With DFT-HSE06, we obtain for Sr2SiS4 (P21/m) a computed band gap of 3.96 eV. When it is measured, the band gap is 4.35 eV (monoclinic P21/m, powder, diffuse reflectance).
Calculations on ZrF4 (P21/c) with DFT-r2SCAN yield a computed band gap of 6.31 eV.
With DFT-HSE06, we obtain for Ra(H2S)(SH)2 (Pmc21) a computed band gap of 4.81 eV.
Calculations on NaInSiS4 (Cmcm) with DFT-HSE06 yield a computed band gap of 2.59 eV.